Simulation summary

MoSi2-type Cr₂Al, -1% [100] uniaxial strain by HSE06 → lowest optical phonon at the zone centre (negative if imaginary) 258.7 cm⁻¹
Sr2AuIn3 in Cm by HSE06 → volume 28.4 Å³ per atom
hafnium germanate in I-4m2 by r2SCAN+D3(BJ) → static dielectric constant 12.0
MgLa₂YN in P4/mmm, at the lattice parameters of MgLa₂InN by PBEsol → mean distance to the nearest neighbour 2.592 Å, mean distance from the Y site to its 12 nearest neighbours 3.459 Å
Zn₇Al in Fm-3m by PET-MAD-S 1.6 (machine-learned potential) → volume 14.5 Å³ per atom
CsLi₂RhCl₆ in R-3 by PBEsol (remark: doubtful) → hole mass (harmonic mean over directions) 3.337 m_e
Ga₆P₂AsSb₃ in P3m1, +3.6% [0001] uniaxial strain by PET-MAD-S 1.6 (machine-learned potential) → energy relative to the unstrained cell 10.74 meV/atom, uniaxial stress, positive in tension 3.821 GPa
LaPt₂Mg₂ in P4/mmm by r²SCAN → lowest optical phonon at the zone centre (negative if imaginary) 63.39 cm⁻¹, resistivity from phonons at 300 K (in the basal plane) 15.28 μΩ cm, resistivity from phonons at 300 K (along c) 24.94 μΩ cm, electron-phonon coupling constant λ 0.353, electrons' mean free path at 300 K 8.839 nm
magnesium selenate in I-4 by PBEsol → bulk modulus 12 GPa
Sn7GeAs8Se8 in P2 by rVV10 → formation energy -0.17 eV per atom
Tl2TeSeO6F2 in Pm by SevenNet-l3i5+D3(BJ) (machine-learned potential) → formation energy -1.08 eV per atom
AlBP2 in R3m, at 6 GPa by PBEsol (remark: doubtful: the gap is so narrow that the bands may be crossed or inverted) → calculated band gap 0.11 eV
AgInC₄N₄ in P-43m by HSE06+BSE → binding energy of the lowest direct exciton 2.017 eV, energy of the lowest bright exciton 3.952 eV, refractive index at 589 nm with excitons 1.641
Sc₂InYN₄ in Cmmm by PBEsol → formation energy -1.42 eV per atom
Zn3Se2Te in P3m1 by HSE06 → calculated smallest direct gap 1.452 eV, hole mass (harmonic mean over directions) 0.317 m_e
ordered Ga₀.₂₅Al₀.₇₅N in Amm2, -1% [100] uniaxial strain by DD-RSH-CAM → calculated band gap 5.18 eV; vs lab value: Ga0.25Al0.75N (alloy, P63mc): band gap = 5.2 eV (film, doped, 295 K, photoluminescence)
Sc₃CoNiPt in I4/mmm by PET-OMat-S (machine-learned potential) → transverse speed of sound in a polycrystal 2.258 km/s, elastic Debye temperature 297.3 K
Ga2Al2TeSe5 in Cm by HSE06+D3(BJ) → calculated band gap 1.76 eV
BaPt₂Cu₃ in P6/mmm by PBEsol → lowest optical phonon at the zone centre (negative if imaginary) 60.06 cm⁻¹, resistivity from phonons at 300 K (in the basal plane) 20.66 μΩ cm, resistivity from phonons at 300 K (along c) 11.06 μΩ cm, electron-phonon coupling constant λ 0.286, electrons' mean free path at 300 K 10.90 nm
Ti₄ZrN₄ in I4/m by GFN1-xTB (tight binding) → lowest optical phonon at the zone centre (negative if imaginary) 197.6 cm⁻¹
VWCo₂Sb₂ in P-4m2 by PBEsol → magnetic moment 0.49 μB per atom
PdB in P4/nmm by AM05 → volume 10.8 Å³ per atom
IrCu in P4/nmm by MS0 → volume 12.6 Å³ per atom
RbCrTeS in Cm by PBEsol → formation energy -0.64 eV per atom
NbPt₃ in Pm-3m, (001)-plane biaxial strain: +1% by PBEsol+SOC → volume 15.5 Å³ per atom; vs lab value: unstrained NbPt3 (P21/m): volume = 15.35 Å³/atom (diffraction)
BaCdOTe in P6₃mc by r²SCAN → lowest optical phonon at the zone centre (negative if imaginary) 35.88 cm⁻¹, mean lattice thermal conductivity at 300 K 2.626 W/(m K), lattice thermal conductivity across the c axis at 300 K 3.209 W/(m K), lattice thermal conductivity along the c axis at 300 K 1.461 W/(m K), mean lattice thermal conductivity at 300 K with a single isotope of each element 2.649 W/(m K)
Mo₃Co in Pm-3n, at the lattice parameters of Mo₃Al by HSE06 → magnetic moment 0.70 μB per atom
Ti₂AlN MAX phase, +1% [1-100] uniaxial strain by r²SCAN → lowest optical phonon at the zone centre (negative if imaginary) 108.3 cm⁻¹
LaMgNi₂Ga₂ in P-3m1, under 6 GPa by HSE06 (remark: without LO-TO splitting) → highest zone-center phonon 330 cm⁻¹
CoGe₂Al₆ in P-62m by HSE06 → density of states within about 0.2 eV of the Fermi level 0.158 states/eV per atom
ScInPbI₆ in P312 by r2SCANh → volume 44.3 Å³ per atom
ordered Ba₀.₅Ca₀.₅O in P4/mmm by LDA (remark: doubtful: it includes the strain energy of another functional's geometry) → energy of mixing from BaO and CaO in the Fm-3m structure 215.3 meV/atom